compound  method  volume by the RPA [Å³ per atom]  observed
sulvanite Cu₃VS₄  the RPA on the volume (on PBEsol's orbitals)  19.42  volume 19.59 Å³/atom (diffraction)